crystal & space group & case & theory & remark & result & lab value \\
\hline
UMn2Ge2 & I4/mmm & - & PBEsol & - & volume 15.8 Å³/atom & volume 17.12 Å³/atom (diffraction) \\
rhombohedral V3Mo4 & R-3 & - & r²SCAN & - & volume 14.5 Å³/atom & - \\
monoclinic Al8C2S7O & Cm & under biaxial strain of +1.5% in the (010) plane, other dimensions fixed & PBEsol & - & hole mass (harmonic mean over directions) 1.054 m_e; energy relative to the unstrained cell 2.822 meV/atom; mean in-plane stress, positive in tension 1.656 GPa & - \\
rhombohedral In4Al3As4Sb3 & R3m & lattice fixed to that of In4Al3P4Sb3 & r²SCAN & - & mean distance to the nearest neighbour 2.542 Å; mean distance from the As site to its 4 nearest neighbours 2.566 Å & - \\
NiTi & P-3 & +1% uniaxial strain along [0001] & HSE06 & doubtful: the cell may not be fully relaxed & density of states within about 0.4 eV of the Fermi level 0.683 states/eV per atom; energy relative to the unstrained cell 0.583 meV/atom; uniaxial stress, positive in tension 0.977 GPa & - \\
orthorhombic TiRuCoCu & Pmmm & - & PBEsol+DMFT & - & largest lasting moment of a d shell in the paramagnet 0.674 μB; largest instantaneous moment of a d shell 1.595 μB; mass enhancement of the quasiparticles 1.776 & - \\
trigonal Zr2STe3 & P-3m1 & - & HSE06 & - & calculated band gap 0.00 eV & - \\
orthorhombic C6H6N2O2 & Pna21 & - & PBEsol+D3(BJ) & - & calculated smallest direct gap 2.682 eV & - \\
orthorhombic IrCu2Al4 & Cmmm & - & HSEsol & doubtful: the k-mesh, or the interpolation on it, may be too coarse & shear modulus (Hill average) 94.96 GPa; Young's modulus (Hill average) 235.5 GPa & - \\
tetragonal BaAgSeF & P4/nmm & - & PBEsol & - & formation energy -2.08 eV/atom & - \\
rhombohedral Sn3ZnSe4 & R-3m & - & PET-MAD-S 1.6 (machine-learned potential) & - & elastic constant C11 59.63 GPa; elastic constant C12 62.61 GPa; elastic constant C13 44.05 GPa; elastic constant C33 87.30 GPa; elastic constant C44 21.16 GPa & - \\
SrCaFeGeO6 & F-43m & - & r²SCAN & - & reflectance at 589 nm 29.22 %; refractive index at 589 nm 2.561; extinction coefficient at 589 nm 1.339; refractive index at 193 nm 1.898; extinction coefficient at 193 nm 0.553 & - \\
rhombohedral In5N2As3 & R3m & - & PBEsol & - & calculated band gap 0.00 eV & - \\
tetragonal Ni7GaAs2 & I4/mmm & - & HSE06 & - & calculated band gap 0.00 eV & - \\
orthorhombic InAs2Al2P5 & C2221 & - & HSE06 & - & calculated band gap 0.76 eV & - \\
orthorhombic CaFeNiSi2 & F222 & - & r²SCAN & - & density of states within about 0.4 eV of the Fermi level 0.501 states/eV per atom; energy relative to the I-4m2 order -1.258 meV/atom & - \\
rhombohedral Lu6MoO12 & R-3 & -3% [0001] uniaxial strain, lateral dimensions fixed & PBEsol & doubtful & mean electron effective mass 3.78 m_e & - \\
cubic RbKZnS & F-43m & - & AM05 & doubtful & mean electron effective mass 0.39 m_e & - \\
hexagonal V4AuAlGe2 & P-6m2 & - & OFR2 & - & density of states within about 0.2 eV of the Fermi level 1.010 states/eV per atom & - \\
orthorhombic NbW & Amm2 & -1.6% [001] uniaxial strain & r²SCAN & - & volume 16.8 Å³/atom & - \\
tetragonal CeNi2P2 & I4/mmm & (100) plane strained biaxially by -1.6% & HSE06 & doubtful: the average over energy may be far from the value at the Fermi level itself, and can even change the other way & density of states within about 0.2 eV of the Fermi level 0.254 states/eV per atom & - \\
tetragonal cesium lead bromide (CsPbBr3) & I4/mcm & - & HSE06 & - & formation energy -1.46 eV/atom & - \\
cubic Cs2TlAlCl6 & Fm-3m & - & DD-PBE0 & - & calculated smallest direct gap 6.442 eV & - \\
cubic HgSnBi2 & Pm-3m & - & HSE06 & doubtful: it includes the strain energy of another functional's geometry & energy relative to the Fm-3m order 3.298 meV/atom & - \\
tetragonal lead tungstate (PbWO4) & I41/a & lattice fixed to that of CaWO4 & HSE06 & - & calculated band gap 3.58 eV & unstrained PbWO4 (scheelite, I41/a): band gap 3.9 eV \\
Ti2CoMg & F-43m & - & BEEF-vdW & doubtful & elastic Debye temperature 269.8 K & - \\
orthorhombic C12H14Ru & P212121 & - & PET-OMAD-S+D3(BJ) (machine-learned potential) & - & volume 7.9 Å³/atom & volume 8.68 Å³/atom (100 K, diffraction) \\
trigonal lanthanum lutetium oxide (LaLuO3) & P3m1 & (11-20) plane strained biaxially by +1.6% & PET-OMat-S (machine-learned potential) & - & energy relative to the unstrained cell 2.914 meV/atom; mean in-plane stress, positive in tension 1.999 GPa & - \\
tetragonal PrNiSi & P4/nmm & - & HSE06 & - & density of states within about 0.2 eV of the Fermi level 0.585 states/eV per atom; spin polarisation near the Fermi level 22.32 %; largest spin moment on one atom 2.045 μB & - \\
tetragonal V7Cu & I4/mmm & - & PBEsol & - & volume 12.8 Å³/atom & - \\
monoclinic Ga6As3P2Sb & Cm & +3% [001] uniaxial strain, lateral dimensions fixed & r²SCAN & - & calculated band gap 0.22 eV & - \\
tetragonal InAlAsSb & P4/mmm & - & optB88-vdW & - & volume 24.7 Å³/atom & - \\